- tetragonal Cd2HgSe3 in P-4m2, No. 115: PET-OMat-S (machine-learned potential) cell volume per atom 30 Å3/atom
- monoclinic SeS2 in C2, No. 5, +0.5% [010] uniaxial strain: r2SCAN+D3(BJ) cell volume per atom 26 Å3/atom
- Ag3SO4F in P-43m: DFT-HSE06 cell volume per atom 14 Å3/atom
- tetragonal ordered BeS0.5Se0.5 in P-4m2, No. 115, -1.6% [110] uniaxial strain: CHGNet 0.3.0 (machine-learned potential) cell volume per atom 16 Å3/atom
- Cu2STe in R3m: DFT-HSE06 (remark: doubtful: it relaxed to a cell whose proportions differ from the given one's by over 8%) cell volume per atom 21 Å3/atom
- Sn2HfSiO8 in Imm2: DFT-r2SCAN cell volume per atom 11 Å3/atom
- Mg4SnSiO8 in I-4: MACE-MPA-0 (machine-learned potential) cell volume per atom 13 Å3/atom
- Ba2La2TeS3 in Cm: DFT-r2SCAN cell volume per atom 31 Å3/atom
- tetragonal Li2GaScO4 in I-4, No. 82: MACE-MPA-0 (machine-learned potential) cell volume per atom 12 Å3/atom
- orthorhombic AlBP2 in Pmc21, No. 26: DFT-r2SCAN cell volume per atom 16 Å3/atom
- LaYP2 in P4/mmm: DFT-r2SCAN cell volume per atom 26 Å3/atom
- AuSnAs in C2: SevenNet-l3i5 (machine-learned potential) cell volume per atom 27 Å3/atom
- scheelite YNbO4, +1.5% [001] uniaxial strain: DFT-r2SCAN cell volume per atom 12 Å3/atom [experiment: unstrained YNbO4 (C2/c): volume = 12.22 Å³/atom (diffraction)]
- orthorhombic TaNb2Ag6In3 in Cmmm, No. 65: DFT-HSE06 cell volume per atom 19 Å3/atom
- rhombohedral C in R-3m, No. 166, +2.4% [0001] uniaxial strain: SCAN+rVV10 cell volume per atom 9 Å3/atom [experiment: unstrained C (Fd-3m): volume = 5.67 Å³/atom (diffraction)]
- monoclinic Ba2SrZn3O6 in C2, No. 5: SCAN+rVV10 cell volume per atom 16 Å3/atom
- tetragonal ZrPd2 in I4/mmm, No. 139: DFT-PBEsol cell volume per atom 17 Å3/atom
- B20 CoSi: HSE12s cell volume per atom 10 Å3/atom
- CuAgZnSnS4 in I-4: BEEF-vdW cell volume per atom 22 Å3/atom
- monoclinic ordered Hf0.75Ti0.25O2 in C2/m, No. 12: r2SCAN+D3(BJ) cell volume per atom 12 Å3/atom
- rhombohedral LiScSnPbO6 in R3, No. 146: DFT-PBEsol cell volume per atom 12 Å3/atom
- MoSi2-type Ti2Pd in I4/mmm, No. 139, -0.75% isotropic strain within the (110) plane: DFT-r2SCAN cell volume per atom 16 Å3/atom [experiment: unstrained Ti2Pd (I4/mmm): volume = 16.00 Å³/atom (diffraction)]
- CoPS in Pmn21: DFT-PBEsol cell volume per atom 13 Å3/atom
- tetragonal CdHg4SSe4 in I-4m2, No. 119: r2SCAN+rVV10 cell volume per atom 28 Å3/atom